Computed values

* La2Sb (space group I4/mmm), +1.6% biaxial strain in the (001) plane: PET-OMAD-S (machine-learned potential) mean atomic volume 32.2 A^3/atom; vs lab value: unstrained La2Sb (I4/mmm): volume = 32.32 Å³/atom (diffraction)